Computed values

DFT (PBEsol) gives the (1 1 0) surface plane of WBaO₄ in I4₁/amd, #141 (11.3 Å film) a calculated bandgap of 4.22 eV.
PW91 predicts that the (10-10) surface plane of ZnO (14.0 Å film) has a calculated bandgap of 0.86 eV. In the lab, bulk ZnO (P63mc) shows a band gap of 3.3 eV (298 K).
DFT-LDA gives the (0 1 0) surface plane of Ni₂GeSi in Pmn2₁, #31 (10.8 Å film) a calculated bandgap of 0.00 eV.
r²SCAN+D3(BJ) predicts that GaN has a calculated bandgap of 2.41 eV. Experimentally, it has a band gap of 3.4 eV (hexagonal).
DFT (r2SCAN) gives the (010) surface of alpha-PbF2 in Pnma (9.6 Å film) a calculated bandgap of 4.72 eV. Measurements on bulk PbF2 (phase not stated) find a band gap of 5.8 eV (300 K).
r²SCAN+rVV10 predicts that the (0 0 1) surface plane of TiZr₂N₃ in I4/mmm, #139 (13.5 Å film) has a calculated bandgap of 0.00 eV.
DFT (PBEsol) gives the (1 1 0) surface plane of CuPd₂Li in Fm-3m, #225 (8.5 Å film) a calculated bandgap of 0.00 eV.
PW91 predicts that the (1 1 0) surface plane of chalcopyrite SnZnAs₂ (6.2 Å film) (remark: doubtful: so small a gap may close between the k-points) has a calculated bandgap of 0.05 eV. In the lab, bulk SnZnAs2 (chalcopyrite, I-42d) shows a band gap of 0.73 eV (at Γ).
hybrid DFT (HSE06) predicts that a two-dimensional crystal of β-H₂NiO₂ (2 layers) has a calculated bandgap of 3.11 eV. Experiment gives bulk H2NiO2 (P-3m1) a band gap of 3.5 eV (powder, UV-Vis diffuse reflectance edge).
DFT (r2SCAN) predicts that InAl2GaO6 in R3 has a calculated bandgap of 3.99 eV.
DFT (PBE) gives the (001) surface of α-Sr2VO4 in I4/mmm (12.6 Å film) a calculated bandgap of 0.00 eV. When Sr2VO4 (I4/mmm) is measured, the band gap is 0.2 eV (film, optical conductivity).
DFT (PBEsol) gives Sc₂CO in P-6m2, #187 a calculated bandgap of 0.00 eV.